First-principles data

Crystal  Space group  Case  Theory  Remark  Result  experiment
Mg$_{2}$PbHg$_{9}$S$_{6}$Te$_{6}$  Cm, no. 8  -  r2SCAN  -  mean first-shell distance at the Pb site 2.905 Å  -
Zr$_{4}$TaC$_{3}$N$_{2}$  R$\bar{3}$m, no. 166  -  PET-OMAD-S (machine-learned potential)  without LO-TO splitting  highest Γ-point phonon frequency 662 cm⁻¹  -
ordered Ta$_{0.25}$Nb$_{0.75}$N  Pmm2, no. 25  -  PET-OMat-S (machine-learned potential)  -  mean atomic volume 10.9 Å^3/atom  -
Cu$_{2}$NiSn  P4/mmm, no. 123  -  MACE-MPA-0 (machine-learned potential)  -  K$_{0}$ 127 GPa  -
V$_{8}$Ir  I4/mmm, no. 139  -  PET-OMat-S (machine-learned potential)  -  ΔH$_{f}$ -0.23 eV/atom  -
FeRh$_{2}$Se$_{4}$  P$\bar{1}$, no. 2  -  HSE06  doubtful: the cell isn't fully relaxed  maximum local spin moment 3.539 μ_B  -
LiTaO$_{3}$  R$\bar{3}$c, no. 167  -  r2SCANh  -  theoretical smallest valence-to-conduction band gap at the same k-point 4.638 eV  LiTaO3 (R3c): smallest direct gap = 4.9 eV (298 K)
Ag$_{2}$ZnSiO$_{4}$  Pc, no. 7  -  PBEsol  -  mean atomic volume 12.8 Å^3/atom  volume = 12.98 Å³/atom (diffraction)
rutile NiO$_{2}$  -  -  rVV10+SOC  doubtful: it includes the strain energy of another functional's geometry  ΔE (vs. P$\bar{3}$m1 phase) 79.72 meV/atom  -
BiAsOS$_{2}$  P4/nmm, no. 129  on the lattice of BiSbOS2  r2SCAN+D3(BJ)  -  average nearest-neighbor distance ⟨d$_{NN}$⟩ 2.368 Å; mean first-shell distance at the As site 2.201 Å  -
LiLa2TaO6  P21/c  +1.2% shear strain between [100] and [010]  TM  -  strain-induced change in total energy 0.319 meV/atom; shearing stress (τ) 0.647 GPa  -
Y$_{3}$HfO  Pm$\bar{3}$m, no. 221  -  MS-PBEl  -  mean atomic volume 22.6 Å^3/atom  -
SiO$_{2}$  Cc, no. 9  -  SCAN+rVV10  -  effective mass of electrons 0.57 m0  SiO2 (amorphous): electron mass = 0.5 m_e (film, tunnelling effective mass, thermally grown thin oxide, Fowler-Nordheim tunnelling)
MnNi$_{6}$Cu  P4/mmm, no. 123  -  MACE-MPA-0 (machine-learned potential)  without LO-TO splitting  highest Γ-point phonon frequency 259 cm⁻¹  -
Pb$_{2}$HgTe$_{3}$  Immm, no. 71  -  vdW-DF-C09  -  ΔH$_{f}$ -0.28 eV/atom  -
TiNiCo$_{2}$  P4/mmm, no. 123  -  PBEsol  -  density of states N(E) averaged over approximately E$_{F}$ ± 0.2 eV 0.945 states/eV per atom; mean magnitude of the group velocity on the Fermi surface 2.384 10⁵ m/s; spin polarization around the Fermi energy -51.83 %; polycrystalline shear modulus in the Voigt-Reuss-Hill approximation 106.9 GPa; Hill-averaged Young's modulus 275.1 GPa; elastic constant C$_{11}$ 306.7 GPa  -
TaCoRu  P6$_{3}$/mmc, no. 194  -  PBEsol  -  ΔH$_{f}$ -0.30 eV/atom  -
Y$_{2}$AsPO$_{6}$  R3m, no. 160  -  vdW-DF2  doubtful: it includes the strain energy of another functional's geometry  ΔH$_{f}$ -2.61 eV/atom  -
Rb2Ag2ZrSe4  C222  at 2 GPa  HSEsol  -  theoretical smallest valence-to-conduction band gap at the same k-point 2.816 eV; median optical transition energy 6.055 eV  -
Cu10AlIn  P-62m  -  LDA  -  mean atomic volume 11.9 Å^3/atom  -
Ta3Cr2Mo4  P-3m1  -  optPBE-vdW  doubtful  density of states N(E) averaged over approximately E$_{F}$ ± 0.2 eV 0.611 states/eV per atom  -
ordered Mg$_{0.5}$Cd$_{0.25}$Zn$_{0.25}$S  Cm, no. 8  Cm order  PBEsol  -  effective mass of electrons 0.19 m0  -
Zr$_{6}$IrSe$_{2}$  P$\bar{6}$2m, no. 189  -  optPBE-vdW  doubtful: the k-mesh, or the interpolation on it, may be too coarse  density of states N(E) averaged over approximately E$_{F}$ ± 0.2 eV 0.595 states/eV per atom  -
Ta$_{6}$MoW$_{4}$Cu  Imm2, no. 44  -  EAM (force field)  without LO-TO splitting  highest Γ-point phonon frequency 216 cm⁻¹  -
ZnTiCl$_{6}$  R$\bar{3}$, no. 148  -  HSE06  -  theoretical E$_{g}$ 2.91 eV  -
Nb$_{2}$Mo$_{5}$  C2/m, no. 12  +1.5% biaxial strain in the (001) plane  r2SCAN  -  lattice parameter along the a axis 10.26 Å; lattice parameter b 3.238 Å; c-axis length 7.040 Å; ρ$_{calc}$ 9.545 g/cm³; average nearest-neighbor distance ⟨d$_{NN}$⟩ 2.742 Å; shortest Mo nearest-neighbour distance 2.735 Å  -
YCu$_{4}$Ga  Cmmm, no. 65  -  PET-OMat-S (machine-learned potential)  -  mean atomic volume 15.4 Å^3/atom  -
Bi$_{3}$SbTe$_{3}$  P2$_{1}$/m, no. 11  -  PET-OMAD-S (machine-learned potential)  without LO-TO splitting  highest Γ-point phonon frequency 132 cm⁻¹  -
Mg$_{3}$S$_{2}$Te  P$\bar{3}$m1, no. 164  -3% uniaxial strain along [11-20], other dimensions held  PBEsol  -  strain-induced change in total energy 7.208 meV/atom; σ (uniaxial, tension positive) -3.985 GPa  -
Ta2GeSeTe  P3m1  -  r2SCAN+D3(BJ)  -  density of states N(E) averaged over approximately E$_{F}$ ± 0.2 eV 0.312 states/eV per atom; polycrystalline shear modulus in the Voigt-Reuss-Hill approximation 30.18 GPa; Hill-averaged Young's modulus 76.35 GPa; elastic constant C$_{11}$ 140.7 GPa; elastic constant C$_{12}$ 39.68 GPa; elastic constant C$_{13}$ 23.88 GPa  -
GdCdGa  P6$_{3}$/mmc, no. 194  on the lattice of GdZnGa  PBEsol  -  net magnetic moment μ 2.42 μB per atom  -
α-PbO2-type SnO$_{2}$  -  -2.4% uniaxial strain along [001]  HSEsol  -  energy at which optical absorption first reaches 10 per micrometre 5.009 eV; 589 nm reflectivity 10.24 %; index of refraction n for 589 nm light 1.941; imaginary part of the refractive index at 589 nm 0.000; index of refraction n for 193 nm light 2.161; imaginary part of the refractive index at 193 nm 0.357  unstrained SnO2 (tetragonal, P42/mnm): refractive index = 1.997 (293 K)